{"compound": "monoclinic InB3N4", "space_group": "Cm", "method": "PBEsol", "electron effective mass [m_e]": 0.37}
{"compound": "wurtz-stannite Cu2ZnSiS4", "method": "r2SCAN", "frequency of the lowest Γ-point optical mode (negative values denote imaginary frequencies) [1/cm]": 65.73, "⟨ε_∞⟩": 6.695, "long-wavelength index of refraction (isotropic average)": 2.587}
{"compound": "hexagonal YZrSnC", "space_group": "P-6m2", "method": "PBEsol", "frequency of the lowest Γ-point optical mode (negative values denote imaginary frequencies) [1/cm]": 59.35, "phonon resistivity ρ_ph perpendicular to c at T = 300 K [uOhm cm]": 15.05, "phonon-induced electrical resistivity in the c direction at 300 K [uOhm cm]": 111.0, "λ_e-ph": 0.257, "electron mean free path at 300 K [nm]": 10.44}
{"compound": "tetragonal In4PAsSb2", "space_group": "I-4", "method": "PBEsol", "formation enthalpy [eV/atom]": -0.1}
{"compound": "triclinic InGaAlBAs2N2", "space_group": "P1", "method": "PET-MAD-S 1.6 (machine-learned potential)", "remark": "doubtful: the cell and its end members may not have kept one structure", "mixing energy relative to InGaAlBAs4 and InGaAlBN4 in the I-4 structure [meV atom⁻¹]": 160.6}
{"compound": "Ti2CGe MAX phase", "space_group": "P63/mmc", "system": "biaxial ε_∥ = +1%, (10-10) plane", "method": "PBEsol", "mean atomic volume [Å3/atom]": 13}
{"compound": "monoclinic VNO", "space_group": "P21/c", "method": "LDA", "formation enthalpy [eV/atom]": -1.6}
{"compound": "monoclinic Cs3RbAu2P2", "space_group": "Pm", "system": "biaxial ε_∥ = -1.5%, (001) plane", "method": "r2SCAN", "remark": "doubtful", "⟨ε_∞⟩": 6.219, "long-wavelength index of refraction (isotropic average)": 2.494}
{"compound": "tetragonal VGe2", "space_group": "I4/mmm", "method": "r2SCAN", "electron-phonon resistivity at 300 K [uOhm cm]": 14}
{"compound": "monoclinic Al2Ga2GeO8", "space_group": "C2/m", "method": "r2SCAN+D3(BJ)-ATM", "⟨ε_∞⟩": 3.298, "long-wavelength index of refraction (isotropic average)": 1.816}
{"compound": "cubic TaMoW2", "space_group": "Fm-3m", "method": "SevenNet-0 (machine-learned potential)", "Voigt–Reuss–Hill shear modulus [GPa]": 32.59, "VRH-averaged elastic modulus E [GPa]": 93.96, "single-crystal elastic constant C11 [GPa]": 313.8, "single-crystal elastic constant C12 [GPa]": 244.5, "single-crystal elastic constant C44 [GPa]": 31.28, "Hill-averaged Poisson ratio": 0.442}
{"compound": "tetragonal Cu2CdTiS4", "space_group": "I-42m", "method": "PET-MAD-S 1.6 (machine-learned potential)", "formation enthalpy [eV/atom]": -0.9}
{"compound": "trigonal BaZrSb2O8", "space_group": "P-3m1", "system": "lattice parameters set to BaZrP2O8 values", "method": "PBEsol0", "calculated energy gap [eV]": 5.4}
{"compound": "TaNbP2", "space_group": "Pmm2", "method": "PET-MAD-S 1.6 (machine-learned potential)", "frequency of the lowest Γ-point optical mode (negative values denote imaginary frequencies) [1/cm]": 73.67}
{"compound": "WVO4", "space_group": "Imm2", "method": "optB86b-vdW", "density of states within about 0.2 eV of the Fermi energy [states/eV per atom]": 0.424, "spin polarization near the Fermi level [%]": -24.15, "largest single-site spin moment (m_max) [Bohr magnetons]": 1.576}
{"compound": "CaO", "space_group": "P42/mnm", "method": "evGW0@r2SCAN", "calculated energy gap [eV]": 4.9, "observed": "CaO (Fm-3m): optical gap = 6.9 eV (at an unstated temperature)"}